Simulation summary

CsNaLiSb [P2₁/m] | PET-MAD-S 1.6+D3(BJ) (machine-learned potential) | lowest zone-center optical phonon frequency (negative if imaginary) -77.96 cm-1
KAlO₂ [Pbca], -0.8% biaxial strain in the (001) plane | DFT (PBEsol) | volume 14.1 Å³/atom [lab value: unstrained KAlO2 (Pbca): volume = 14.35 Å³/atom (diffraction)]
WSnSSe₂Te [P3m1] | rev-vdW-DF2 | D(E) averaged from about 0.4 eV below to about 0.4 eV above E_F 0.265 states/eV per atom
Ru₄CuAl₅ [P4/mmm], -1.5% uniaxial strain along [100] | DFT (r2SCAN) | volume 13.2 Å³/atom
ZrPt7 [Fm-3m] | LAK | D(E) averaged from about 0.2 eV below to about 0.2 eV above E_F 0.940 states/eV per atom
Ag4CuCl5 [R3m] | DFT (r2SCAN) (remark: doubtful: it relaxed to a cell whose proportions differ from the given one's by over 8%) | hole effective mass m_h* harmonically averaged over directions 1.544 m_e
ScMnPb [P4/nmm] | DFT (PBEsol) (remark: without LO-TO splitting) | top zone-centre optical mode 227 cm-1
InAl₄N₂P₃ [R3m], +2% biaxial strain in the (0001) plane | evGW0@r2SCAN | calculated smallest direct gap 1.045 eV
CaTiP2O8 [C2/m] | WC | calculated smallest direct gap 2.402 eV
LaPd3B [Pm-3m] | PET-OMat-S (machine-learned potential) (remark: doubtful: the cell is unstable against strain in DFT) | elastic tensor component C11 187.1 GPa | elastic tensor component C12 92.02 GPa | elastic tensor component C44 -7.51 GPa
Fe7TlN2 [P4/mmm] | hybrid DFT (HSE06) | largest single-site spin moment (m_max) 2.914 μB
AgCuHgGeSe4 [Ama2], -2.4% uniaxial strain along [100] | CHGNet 0.3.0 (machine-learned potential) | energy difference ΔE with respect to the unstrained lattice 0.390 meV/atom | stress along the uniaxial loading direction (positive for tension) -0.176 GPa
TiNi₆Pb [P4/mmm] | hybrid DFT (HSE06) | calculated energy gap 0.00 eV
C₄H₉PO₄Se [Pc] | rVV10 | volume 11.2 Å³/atom
SrLa₂TiO₆ [R3̄], on the lattice of SrLa2SnO6 | SevenNet-l3i5 (machine-learned potential) | K_0 71 GPa
Zr6FeCd5 [Immm] | WC | D(E) averaged from about 0.4 eV below to about 0.4 eV above E_F 0.825 states/eV per atom
TiCoGa₂ [Cmcm], on the lattice of ZrCoGa2 | DFT (r2SCAN) | θ_D^el 362.8 K
H₂CoO₂, nanosheet, spins up-up-down | mBEEF | total magnetic moment per atom 0.20 μB/atom
CsAu [Pm3̄m], at 2 GPa | rSCAN | electron band mass 0.23 m_e
Ti₃Ir [P4/mmm] | hybrid DFT (HSE06) (remark: without LO-TO splitting) | top zone-centre optical mode 295 cm-1
TaFeTe₂ [P3m1], spins parallel | r2SCAN+D3(BJ) | volume 24.2 Å³/atom
BaIr₂Tl₅ [Immm], at 1.5 GPa | DFT (r2SCAN) | D(E) averaged from about 0.2 eV below to about 0.2 eV above E_F 0.450 states/eV per atom
P [R3̄m], at 2 GPa | HSE06+D3 | calculated energy gap 2.39 eV [lab value: P (black phosphorus) at ambient pressure: band gap = 0.3 eV (layered)]
HfWCSi [R3m] | SevenNet-l3i5 (machine-learned potential) | K_0 191 GPa